{"compound": "Cs2AgVS4", "space_group": "Fddd", "method": "B3LYP", "lattice constant a [Å]": 6.028, "lattice constant b [Å]": 14.610, "lattice constant c [Å]": 25.251, "measured": "a = 5.846, b = 13.943, c = 24.241 Å (on the paper's own axes)"}
{"compound": "rhombohedral arsenic", "method": "LAK", "remark": "it relaxed far from the starting structure", "lattice constant a [Å]": 3.648, "lattice constant c [Å]": 15.305, "measured": "a = 3.76, c = 10.555 Å (powder, 298 K)"}
{"compound": "LaIn3", "space_group": "Pm-3m", "method": "BEEF-vdW", "lattice constant a [Å]": 4.831, "measured": "a = 4.739 Å"}
{"compound": "A15 vanadium-gallium", "method": "SCAN", "lattice constant a [Å]": 4.798, "measured": "a = 4.815 Å (Cr3Si type (A15))"}
{"compound": "rhombohedral antimony triiodide", "method": "DFT (PBEsol)", "lattice constant a [Å]": 7.425, "lattice constant c [Å]": 20.655, "measured": "a = 7.48 Å (BiI3 type)"}
{"compound": "strontium gallate (SrGa2O4)", "space_group": "P21/c", "method": "r²SCAN+D3", "lattice constant a [Å]": 8.340, "lattice constant b [Å]": 8.955, "lattice constant c [Å]": 10.661, "cell angle β [degrees]": 93.96}
{"compound": "MoPt", "space_group": "Pmma", "method": "DFT (PBEsol)", "lattice constant a [Å]": 4.455, "lattice constant b [Å]": 2.719, "lattice constant c [Å]": 4.913, "measured": "a = 4.475, b = 2.729, c = 4.914 Å (on the paper's own axes)"}
{"compound": "K3SmGa3B12S12I", "space_group": "P6322", "method": "rev-vdW-DF2", "lattice constant a [Å]": 12.874, "lattice constant c [Å]": 9.288, "measured": "a = 12.921, c = 9.318 Å (293 K, diffraction)"}
{"compound": "3R-silver indium oxide", "method": "hybrid DFT (HSE06)", "lattice constant a [Å]": 3.295, "lattice constant c [Å]": 18.890, "measured": "a = 3.277, c = 18.878 Å (diffraction)"}
{"compound": "tetrahedrite Cu12Sb4S13", "method": "AM05", "lattice constant a [Å]": 10.203, "measured": "a = 10.323 Å (tetrahedrite)"}
{"compound": "CsInCl3", "space_group": "I4/m", "method": "SCAN", "lattice constant a [Å]": 17.017, "lattice constant c [Å]": 11.062}
{"compound": "calcite-type vanadium borate", "method": "BLYP", "lattice constant a [Å]": 4.675, "lattice constant c [Å]": 14.867, "measured": "a = 4.573, c = 14.32 Å (diffraction)"}
{"compound": "ADA (NH6AsO4)", "space_group": "I-42d", "method": "DFT (PBEsol)", "lattice constant a [Å]": 7.488, "lattice constant c [Å]": 8.155, "measured": "a = 7.702, c = 7.715 Å (diffraction)"}
{"compound": "cadmium(II) chloride (CdCl2)", "space_group": "R-3m", "method": "BLYP", "remark": "it relaxed far from the starting structure", "lattice constant a [Å]": 3.994, "lattice constant c [Å]": 31.909, "measured": "a = 3.854, c = 17.46 Å (hexagonal)"}
{"compound": "B20 iron germanide", "method": "optB88-vdW", "lattice constant a [Å]": 4.668, "measured": "a = 4.7 Å (B20)"}
{"compound": "1T-palladium ditelluride", "method": "vdW-DF-cx", "lattice constant a [Å]": 4.053, "lattice constant c [Å]": 5.091, "measured": "a = 4.037, c = 5.126 Å (Cd(OH)2 type, 293 K, X-ray powder diffraction)"}